Task: estimate the PBE+D3 result for SrSn<sub>2</sub>Se<sub>4</sub> in No. 43 (remark: it relaxed far from the starting structure).
Answer: cell length a 20.918 angstrom, b-axis lattice constant 20.994 angstrom and c 14.866 angstrom
Experimentally, it has a = 21.892, b = 21.893, c = 13.547 Å (293 K, diffraction, on the paper's own axes).

Q: What does r2SCANh give for beta-AgI in No. 186 (geometry optimized at the r²SCAN+rVV10 level)?
A: The calculated E<sub>g</sub> (direct) is 2.51 eV.
Measurements on it find a band gap of 2.8 eV (wurtzite, 300 K).

Task: estimate the vdW-DF-cx result for MnSO<sub>4</sub> in No. 63.
Answer: cell length a 5.318 angstrom, b-axis lattice constant 8.028 angstrom and c 6.735 angstrom
As measured, MnSO4 (Cmcm) has a = 5.267, b = 8.046, c = 6.848 Å (diffraction, on the paper's own axes).

Task: estimate the DFT-r2SCAN result for RbBiGeS<sub>4</sub> in No. 14.
Answer: mean atomic volume 28.2 Å³/atom
In the lab, it shows a volume of 27.41 Å³/atom (153 K, diffraction).